Computed values

r2SCAN predicts that TiFeSi2 (space group Pbam) has an atomic volume of 12.8 Å3/atom. In the lab, TiFeSi2 (Pbam) shows a volume of 13.05 Å³/atom (diffraction).
r2SCAN predicts that CuAsP (space group P2₁/c) has an enthalpy of formation of -0.08 eV/atom.
r2SCAN predicts that Cs₂Na₂ThO₄ (space group C2/m) has an atomic volume of 20.8 Å3/atom.
r2SCAN gives CaRh2Ge2 (space group P4/nmm) a CIE L* of 79, a redness (a*) of 7, a yellowness (b*) of 7 and a chroma in the CIE L*a*b* colour space of 10.
r2SCAN predicts that ZrPdGa (space group P6̄m2) has an ωp of 4.54 eV, a Fermi velocity vF (rms) of 4.68 ×10⁵ m/s, a resistivity–mean free path product (ρλ) of 12.3 ×10⁻¹⁶ Ω m², a plasma frequency along the direction where it is lowest of 3.24 eV, an ωp,max of 6.40 eV and a product of bulk resistivity and mean free path (ρ0λ) along the optimal axis of 6.11 ×10⁻¹⁶ Ω m².
r2SCAN+U+rVV10 gives MnInBr₃ (space group Pnma) a mean Bader charge on manganese atoms of 1.35 e, a mean Bader charge on indium atoms of 0.75 e and a mean Bader charge on bromine atoms of -0.70 e.
r2SCAN predicts that Sr₃NbO₆ (space group P2₁/c) has a site-projected magnetic moment of Nb of -0.03 μ_B.
r2SCAN gives Sc₂Ni₆Si (space group C2/m) an imaginary part of the interband dielectric function at 3 eV of 13 and an imaginary part of the interband dielectric function at 5 eV of 6.9.
r2SCAN shifted to the HSE06 gap predicts that TlZnPO₄ (space group P2₁) has a zero-frequency electronic refractive index of 1.81, an ε∞ of 3.26, a n(589 nm) of 1.84, a double refraction at long wavelengths of 0.008, a Δn at 589 nm of 0.010 and a reciprocal dispersive power of 36.
r2SCAN predicts that Sr₆CaH₁₂ (space group R3̄) has a μ_0M_s of 0.045 T and an electron spin polarisation at εF of 31 %.
r2SCAN+rVV10 predicts that Y₄SnSe₂S (space group Imma) has an imaginary part of the interband dielectric function at 3 eV of 7.9 and an imaginary part of the interband dielectric function at 5 eV of 6.8.
r2SCAN+rVV10 predicts that Cs₂Ag₂SeS (space group P2₁/m) has an enthalpy of formation of -0.78 eV/atom.
r2SCAN predicts that Sc₁₂Ni₆Te (space group Im3̄) has a scandium 3d occupation number per atom of 1.9, a scandium 3d band centre (filled states only, Fermi level at zero) of -1.51 eV, a nickel 3d occupation number per atom of 8.9, a nickel 3d band centre (filled states only, Fermi level at zero) of -2.26 eV, a tellurium 5s occupation number per atom of 1.7 and a tellurium 5s band centre (filled states only, Fermi level at zero) of -12.96 eV.
r2SCAN gives CaTiIr (space group P4/nmm) a titanium 3d occupation number per atom of 2.9, a titanium 3d band centre (filled states only, Fermi level at zero) of -2.47 eV, an iridium 5d occupation number per atom of 8.2 and an iridium 5d band centre (filled states only, Fermi level at zero) of -3.06 eV.
r2SCAN gives Sc2RhCuGa4 (space group Amm2) an elastic constant C44 of 45.8 GPa, an elastic constant C55 of 74.0 GPa and an elastic constant C66 of 96.8 GPa.
r2SCAN predicts that VMnFeGa (space group F4̄3m) has a μ_0M_s of 0.96 T and an electron spin polarisation at εF of -26 %. In experiments on VMnFeGa (alloy, disordered L2_1-type Heusler, Fe/Mn mixed 50:50, Fm-3m), the saturation moment per atom is 0.23 μB (5 K, isothermal magnetization).